Cd3ZnSe4 (No. 8), +2% (010) biaxial strain, out-of-plane dimension fixed; PBEsol (remark: doubtful); strain energy: 7.100 meV per atom
C15 LuFe2, alternating spin-up and spin-down (001) planes; LDA (VWN) (remark: doubtful: it includes the strain energy of another functional's geometry); E − E_FM (reference started ferromagnetic): 87.65 meV per Fe atom
Ta2WS6 (Cm); PBE+D3(BJ); density of states N(E) averaged over approximately E_F ± 0.2 eV: 0.531 states/eV per atom
LaB6 (No. 221), under 2.5 GPa; PBEsol; mean atomic volume: 10 Å³ per atom; vs experimental value: LaB6 (Pm-3m) at ambient pressure: volume = 10.26 Å³/atom (diffraction)
CuBiOTe (No. 129), +1% biaxial strain parallel to (001); r2SCAN; strain component in the direction normal to (001): -1.074 %
ScGaAl2N4 (No. 99); PBE; ΔH_f: -1.0 eV/atom
ZnTeO4 (No. 216); r2SCAN (remark: doubtful); harmonic average of the effective mass of holes over crystal directions: 1.953 m₀
Mn2Cu3 (No. 12), +1% biaxial strain parallel to (001); PBEsol; maximum distance from Cu to its first-shell neighbors: 2.663 Å; strain component in the direction normal to (001): -1.147 %